MnP-type PtSi (-1.5% biaxial strain in the (010) plane) was studied in r²SCAN, where its volume equals 14.9 Å^3/atom. As measured, unstrained PtSi (Pnma) has a volume of 14.95 Å³/atom (diffraction).
Cd3GeS4 (space group R3m) was studied in PET-OMAD-S (machine-learned potential), where its volume equals 19.7 Å^3/atom.